Crystal, Symmetry, Functional, Remark, Formation energy per atom [eV per atom], expt.
orthorhombic YTaO4, #36, HSE06, -, -3.33, "YTaO4 (M' monoclinic, P2/c): formation enthalpy = -2067 kJ/mol (powder, 298 K, oxide melt solution calorimetry with literature oxide enthalpies)"
SrCaAu2Zn, Imm2, MS-PBEl, -, -0.62, -
monoclinic ordered ZnGeP1.5Sb0.5, #5, r2SCAN, -, -0.19, -
trigonal SrCoO6Cl, #149, RPA@r2SCAN, -, -0.73, -
HfZr2As4, I-42d, rev-vdW-DF2, doubtful: it includes the strain energy of another functional's geometry, -0.92, -
tetragonal ordered Ti0.5Zr0.5Cu, #99, RPA@r2SCAN, -, -0.12, -
rhombohedral RbScSe2, #166, PBEsol, -, -1.61, -
rhombohedral ordered Sc0.4In0.4Ga0.2N, #166, PET-OMAD-S (machine-learned potential), -, -0.77, -